Q: What does DFT-PBEsol give for ordered Hf₀.₅Zr₀.₅RuSb in P-4m2, tetragonal?
A: The volume per atom is 20.4 Å³ per atom.

As measured, TaGe2 (P6222) has a volume of 15.79 Å³/atom (diffraction).
Q: What does DFT-HSE06 give for TaGe2 in P6222?
A: The volume per atom is 16.0 Å³ per atom.

As measured, unstrained WN (P-6m2) has a volume of 10.23 Å³/atom (diffraction).
Q: What does SevenNet-0 (machine-learned potential) give for δ-tungsten mononitride (-1% isotropic strain within the (10-10) plane)?
A: The volume per atom is 10.3 Å³ per atom.

Task: estimate the DFT-PBEsol result for CaPdAgSi2 in I-4m2.
Answer: volume per atom 17.7 Å³ per atom

Q: What does HSE12s give for Rh2PdZn3 in P4/mmm (+1% biaxial strain in the (100) plane)?
A: The volume per atom is 13.7 Å³ per atom.

When BiSeI (Pnma) is measured, the volume is 32.34 Å³/atom (293 K, diffraction).
Q: What does rVV10 give for bismuth selenoiodide in Cmc2₁, orthorhombic?
A: The volume per atom is 35.4 Å³ per atom.

Task: estimate the rVV10 result for ZrTiSnSe6 in P3m1.
Answer: volume per atom 25.3 Å³ per atom

Task: estimate the PET-OMat-S (machine-learned potential) result for YAgGa2Al in F222.
Answer: volume per atom 19.3 Å³ per atom

Measurements on unstrained As (R-3m) find a volume of 21.52 Å³/atom (299 K, diffraction).
Task: estimate the r²SCAN+rVV10 result for α-arsenic (under uniaxial strain of -2% in the [11-20] direction).
Answer: volume per atom 21.9 Å³ per atom

Q: What does rMS-RPBEl give for Li₃Lu₂ScTe₆ in P-31m, trigonal?
A: The volume per atom is 27.6 Å³ per atom.

When unstrained AuMg (Pm-3m) is measured, the volume is 17.48 Å³/atom (diffraction).
Task: estimate the DFT-r2SCAN result for B2 AuMg in Pm-3m, cubic (+2.25% isotropic strain within the (001) plane).
Answer: volume per atom 17.7 Å³ per atom

In the lab, unstrained GeO2 (P42/mnm) shows a volume of 9.22 Å³/atom (diffraction).
Q: What does DFT-r2SCAN give for argutite (germania) (under uniaxial strain of +2% in the [001] direction)?
A: The volume per atom is 9.4 Å³ per atom.

Task: estimate the DFT-PBEsol result for Au₂ZnSnTe₄ in I-42m, tetragonal.
Answer: volume per atom 30.9 Å³ per atom

Task: estimate the HSE06+D3(BJ) result for Ag₂TeCl₆ in R-3, rhombohedral.
Answer: volume per atom 24.6 Å³ per atom

Q: What does DFT-r2SCAN give for Zn₄Si in Im-3m, cubic?
A: The volume per atom is 17.6 Å³ per atom.

In the lab, AgAlTe2 (I-42d) shows a volume of 29.31 Å³/atom (diffraction).
Q: What does DFT-r2SCAN give for silver aluminium telluride in P-4m2, tetragonal?
A: The volume per atom is 30.7 Å³ per atom.

Q: What does DFT-HSE06 give for ZnCd3As8 in P-3m1?
A: The volume per atom is 21.5 Å³ per atom.

Q: What does rigid-ion Morse (force field) give for ordered Mg₂Sn₀.₅Si₀.₅O₄ in F-43m, cubic?
A: The volume per atom is 10.8 Å³ per atom.

Task: estimate the DFT (LDA) result for NaAlS2 in C2/c.
Answer: volume per atom 20.0 Å³ per atom

Task: estimate the DFT-PBEsol result for LaNi₂As₂ in P-3m1, trigonal.
Answer: volume per atom 18.4 Å³ per atom

Q: What does DFT-r2SCAN give for YTeF in C2/m?
A: The volume per atom is 24.5 Å³ per atom.

Task: estimate the DFT-r2SCAN result for CdZn₅SSe₅ in Pm, monoclinic.
Answer: volume per atom 23.1 Å³ per atom

Task: estimate the DFT-r2SCAN result for ordered Mg₀.₅Zn₀.₅S₀.₂₅Se₀.₇₅ in P3m1, trigonal (under uniaxial strain of -1% in the [11-20] direction).
Answer: volume per atom 23.5 Å³ per atom

Task: estimate the rVV10 result for Hf₃STe₄Se in P1, triclinic.
Answer: volume per atom 29.6 Å³ per atom

Q: What does DFT (LDA) give for Pt₂NiZn in Cmmm, orthorhombic?
A: The volume per atom is 13.1 Å³ per atom.

Task: estimate the DFT-PBEsol result for V₄N₂AsSb in P-6m2, hexagonal.
Answer: volume per atom 12.1 Å³ per atom

Q: What does DFT-PBEsol give for AgB in R-3m, rhombohedral?
A: The volume per atom is 11.9 Å³ per atom.

Task: estimate the OFR2 result for Mg₂B in P-3m1, trigonal.
Answer: volume per atom 15.6 Å³ per atom

Task: estimate the PET-OMAD-S (machine-learned potential) result for Pt₂CoAl₃ in P4/mmm, tetragonal (under uniaxial strain of -0.75% in the [110] direction).
Answer: volume per atom 13.2 Å³ per atom

When TiO2 (I41/amd) is measured, the volume is 11.37 Å³/atom (298 K, diffraction).
Task: estimate the r²SCAN+D3(BJ) result for anatase titania.
Answer: volume per atom 11.3 Å³ per atom

Task: estimate the AM05 result for calcium triphosphide in C2/m, monoclinic.
Answer: volume per atom 19.9 Å³ per atom

Experiment gives Pd (Fm-3m) a volume of 14.75 Å³/atom (diffraction).
Q: What does DFT-r2SCAN give for dhcp palladium?
A: The volume per atom is 14.9 Å³ per atom.